| formula | space group | case | functional | remark | volume [A^3/atom] | measured |
|---|---|---|---|---|---|---|
| cubic AuCrZr2 | Fm-3m, cubic | - | MS-B86bl | doubtful: a missing or small moment may come from starting with too little spin, or none | 18.2 | - |
| rhombohedral B2PSb | R3m, rhombohedral | under 12 GPa | OFR2 | - | 13.7 | - |
| rhombohedral AlAsSZn | R3m, rhombohedral | (0001) biaxial strain, ε = -1.2% | GGA-PBEsol | - | 20.7 | - |
| orthorhombic strontium titanate | Imma, orthorhombic | - | r2SCAN+D3(BJ) | - | 11.8 | SrTiO3 (Pm-3m): volume = 11.85 Å³/atom (diffraction) |
| Zr2TiVAs2 | Immm | - | r2SCAN+D3(BJ)-ATM | - | 17.0 | - |
| trigonal C2MoSiTi2 | P3m1, trigonal | - | r2SCAN+SOC | - | 11.9 | - |
| monoclinic S8Sn2TiW | C2/m, monoclinic | - | N12 | - | 21.7 | - |
| monoclinic N2SbSe2 | C2/m, monoclinic | - | HSE06+D3(BJ) | - | 24.5 | - |